Simulation summary

At the r2SCAN+D3(BJ) level, C₆H₁₂N₂PdS₄ (P-1) shows a computed min. direct gap of 2.495 eV.
At the evGW0@r2SCAN level, O3 Pt1 Sr1 (P6₃22) shows a computed min. direct gap of 4.822 eV.
At the HSE06 level, Be4 Se5 Zn1 (I-4m2) shows a computed min. direct gap of 3.489 eV and a directionally averaged hole effective mass (harmonic mean) of 0.397 m_e.
At the HSE06 level, Al1 Ga1 N2 (P3m1) (under uniaxial strain of +1.2% in the [11-20] direction) shows a computed min. direct gap of 3.723 eV and a directionally averaged hole effective mass (harmonic mean) of 0.676 m_e.
According to RS-DDH, Ge1 O10 Sc4 Si1 (I-4m2) (strained +3% in shear between [110] and [001]) has a computed min. direct gap of 5.413 eV.
At the HSE12 level, Lu6 O12 Te1 (R-3) shows a computed min. direct gap of 5.251 eV.
According to LDA, 4H-ZnS (P63mc) (+0.5% biaxial strain in the (11-20) plane) has a computed min. direct gap of 1.802 eV. As measured, unstrained ZnS (4H, P63mc) has a band gap of 3.85 eV.
According to HSE06, In2 O7 Si2 (P2₁/m) has a computed min. direct gap of 4.374 eV.
At the GW (G0W0@PBEsol) level, SnPt2S3Se3 (P3m1) (-2.4% biaxial strain in the (0001) plane) shows a computed min. direct gap of 1.629 eV.
At the GGA-PBEsol level, rhombohedral LaAlO₃ (+2% (10-10) biaxial strain, out-of-plane dimension fixed) shows a computed min. direct gap of 3.887 eV. As measured, unstrained LaAlO3 (perovskite, R-3c) has a band gap of 5.6 eV.
At the HSE06 level, Cs3RbK2As2 (P3m1) shows a computed min. direct gap of 0.716 eV.
At the TPSSh level, Au3 Bi2 K1 Rb2 (R-3m) (strained +4.5% in shear between [0001] and [11-20]) shows a computed min. direct gap of 1.539 eV.
According to QSGW, Hf1 K1 La1 O6 Ti1 (F-43m) has a computed min. direct gap of 4.934 eV.
According to HSE06, F3 O3 Tl3 W1 (R3) (under 2 GPa) has a computed min. direct gap of 4.688 eV and a directionally averaged hole effective mass (harmonic mean) of 2.480 m_e.
According to GW (G0W0@HSE06), Au1 Cs1 O8 S2 (P-1) has a computed min. direct gap of 5.683 eV.
At the HLE16 level, BaSr2Cd3O6 (C2) shows a computed min. direct gap of 3.002 eV.
At the QSGW level, AlBN2 (P3m1) shows a computed min. direct gap of 7.517 eV.
According to GGA-PBEsol, B1 Mg3 N3 (P4/mmm) (under uniaxial strain of +1.5% in the [001] direction) has a computed min. direct gap of 0.494 eV.
At the WC level, Li1 Na1 O6 Te1 Ti1 (R3) shows a computed min. direct gap of 3.052 eV.
According to HSE06, β-AgGaO₂ has a computed min. direct gap of 1.927 eV and a median photon energy of the optical transitions of 9.723 eV. As measured, it has a band gap of 2.18 eV (β, cristobalite structure).
At the RS-DDH level, Cl6 K1 V1 (F-43m) (+2% [111] uniaxial strain, lateral dimensions fixed) shows a computed min. direct gap of 2.864 eV.
At the HSE06 level, CsKI2O6 (Pm) (+0.75% biaxial strain in the (001) plane) shows a computed min. direct gap of 4.291 eV, an E(ε) − E(0) of 0.124 meV atom⁻¹ and an average in-plane normal stress (+ tensile, − compressive) of 0.360 GPa.
According to DD-RSH-CAM, Zr2PtS6 (P-3m1) has a computed min. direct gap of 1.932 eV.
At the r²SCAN level, B1 N1 (F-43m) shows a computed min. direct gap of 9.533 eV. Experiment gives B1 N1 (hexagonal layered, P63/mmc) a smallest direct gap of 6.36 eV (film, 300 K, photocurrent excitation spectroscopy).